formula, space group, case, method, remark, result, expt.
Ti3Mn2Fe, P4/mmm, -, MACE-MPA-0 (machine-learned potential), without LO-TO splitting, highest phonon wavenumber at q = 0 (without LO–TO splitting) 304 1/cm, -
double perovskite MgBa2TeO6, -, -, r²SCAN, -, electron effective mass 0.37 m₀, -
Na2MgZrS4, P2/m, on the lattice of Na2MgZrSe4, r²SCAN, without LO-TO splitting, highest phonon wavenumber at q = 0 (without LO–TO splitting) 301 1/cm, -
distrontium copper trioxide (Sr2CuO3), #71, -2% (010) biaxial strain, r²SCAN, -, "electronic DOS in a window of about ±0.2 eV centered on the Fermi energy 0.109 states/eV per atom; strain energy 7.959 meV per atom; average in-plane normal stress (+ tensile, − compressive) -4.577 GPa", -
1T-zirconium(IV) telluride, #164, "+4.5% strain along the [1-100] axis, no transverse cell relaxation", LDA, without LO-TO splitting, highest phonon wavenumber at q = 0 (without LO–TO splitting) 212 1/cm, -
Co4Mn3Si, #139, -, GGA-PBEsol, -, frequency of the lowest Γ-point optical mode (negative values denote imaginary frequencies) 196.6 1/cm, -
WVS2Te2, #187, -, r2SCAN+rVV10, -, net magnetic moment μ 0.2 μB/atom, -
LaOsH6, R-3m, -, GGA-PBEsol, -, θ_D from elastic constants 226.9 K, -
B3N2P, #155, -, GFN1-xTB (tight binding), -, bulk elastic modulus 62 GPa, -
Sc4Sb3Se, #65, -, HISS, -, electronic DOS in a window of about ±0.2 eV centered on the Fermi energy 0.241 states/eV per atom; Hill shear modulus 49.21 GPa; Young's modulus (Voigt–Reuss–Hill average) 121.7 GPa; Poisson's ratio ν_H in the Hill approximation 0.236; longitudinal sound velocity v_l (polycrystalline) 5.134 km/s; polycrystalline shear wave velocity 3.017 km/s, -
SnSc2O2, #139, -, HSE, -, theoretical bandgap energy 0.0 eV, -
B2NP, #115, -3% (110) biaxial strain, PET-OMat-S (machine-learned potential), -, volume per atom 8 Å³/atom, -
Ag3Y2Ba, #123, -, PET-OMat-S (machine-learned potential), -, volume per atom 27 Å³/atom, -
BiZn3Sr3As2H3, #146, 2.5 GPa, r²SCAN, -, frequency of the lowest Γ-point optical mode (negative values denote imaginary frequencies) 74.12 1/cm, -
hexagonal diamond Sn, P63/mmc, -, SevenNet-0 (machine-learned potential), -, volume per atom 37 Å³/atom, Sn (I41/amd): volume = 27.05 Å³/atom (diffraction)
ZrLiAsO5, #15, -, SevenNet-0 (machine-learned potential), without LO-TO splitting, highest phonon wavenumber at q = 0 (without LO–TO splitting) 880 1/cm, -
Au2CaSiSTe3, #8, -, r2SCAN+D3(BJ)-ATM, -, electron effective mass 0.16 m₀, -
Mo2WTa, #12, -, r²SCAN, -, "electronic DOS in a window of about ±0.2 eV centered on the Fermi energy 0.379 states/eV per atom; ⟨v_F⟩ 7.805 10⁵ m/s; intraband plasma frequency ω_p (isotropic average) 6.858 eV; bulk resistivity × MFP, directional mean 9.902 10⁻¹⁶ Ω m²", -
In4BAs2PSb2, Cm, -2.4% biaxial strain in the (001) plane, r2SCAN+D3(BJ)-ATM, doubtful: the gap is so narrow that the bands may be crossed or inverted, theoretical bandgap energy 0.1 eV, -
Zn3RuCa2, #166, -, r²SCAN, -, phonon-limited basal-plane resistivity at 300 K 48.39 uOhm cm; phonon-limited electrical resistivity ρ_c at 300 K 31.35 uOhm cm; λ 0.405; electronic mean free path at T = 300 K 6.018 nm, -
AlGaBAs3, #156, 5 GPa, TM, doubtful: the cell isn't fully relaxed, theoretical minimum vertical band gap 0.538 eV, -
ordered Mg0.25Zn0.75S0.5Se0.5, #160, -, evGW@r2SCAN, -, theoretical bandgap energy 3.3 eV, -
NbBiBa2O6, #12, +1.6% uniaxial deformation along [001], G0W0+BSE, -, real part of the complex refractive index at 589 nm with excitonic effects 2.597, -
AgCaSeCl, #166, -, rVV10, without LO-TO splitting, highest phonon wavenumber at q = 0 (without LO–TO splitting) 243 1/cm, -
NaCaCoH6, F-43m, -, PET-OMat-S+D3(BJ) (machine-learned potential), -, longitudinal sound velocity v_l (polycrystalline) 5.710 km/s; polycrystalline shear wave velocity 3.389 km/s; θ_D from elastic constants 537.3 K, -
In2LaCsI6, #146, -, PET-OMAD-S+D3(BJ) (machine-learned potential), -, volume per atom 44 Å³/atom, -
ordered TiPtGe0.5Si0.5, #115, -, GGA-PBEsol, doubtful, average electronic part of the relative permittivity 18.52; orientationally averaged refractive index in the long-wavelength limit 4.304, -
AuNi2ZnN, #123, -, LDA, doubtful: it includes the strain energy of another functional's geometry, formation enthalpy -0.1 eV/atom, -
Co3GdB2, #191, -, HISS, -, electronic DOS in a window of about ±0.4 eV centered on the Fermi energy 0.152 states/eV per atom; degree of spin polarisation around E_F 11.28 %; maximum site-projected spin moment 7.145 Bohr magnetons, -
ordered Mg0.2Zn0.8S, #82, with the lattice vectors of MgZn4Se5, r2SCAN+D4, -, average electronic part of the relative permittivity 5.096; orientationally averaged refractive index in the long-wavelength limit 2.257; birefringence Δn (n_e − n_o) -0.001, -
In5N2P2As, Imm2, -, r²SCAN, -, formation enthalpy -0.1 eV/atom, -
ordered Cu2Sn0.5Si0.5S3, #8, "(001) biaxial strain, ε_∥ = -3.6%, ε_⊥ = 0", LDA, -, "strain energy 32.20 meV per atom; average in-plane normal stress (+ tensile, − compressive) -8.701 GPa", -